Calculated properties

PBEsol predicts that a neutral Cr-site vacancy (site 2 of 3) in Cr$_2$S$_3$ [R$\bar{3}$, #148] (cell size N$_{atoms}$ = 30) (remark: doubtful: the moment doesn't fit the electron count, so bands are partly filled on this k-mesh) has a net μ$_{spin}$ per cell of 1.684 μ_B and a maximum local spin moment of 2.341 μ_B.
PBE gives Al$_4$HfZrC$_5$ [R3m, #160] a heat of formation of -0.44 eV/atom.
PET-OMAD-S (machine-learned potential) predicts that the alpha-V$_2$O$_5$(010) surface (11.5 Å thin film) has a surface energy per unit area of 0.68 J/m^2.
PBE gives a N-for-O substitution (next to 3 Mg and 1 Zn) in MgZn$_2$O$_3$ [P3m1, #156] (x_N = 8.33%) a computed max. energy gap near E$_F$ of 0.981 eV and a computed gap between the highest occupied and lowest unoccupied levels of 0.000 eV. Experiment gives MgZn2O3 (alloy, P63mc) a band gap of 3.99 eV (film, optical transmission).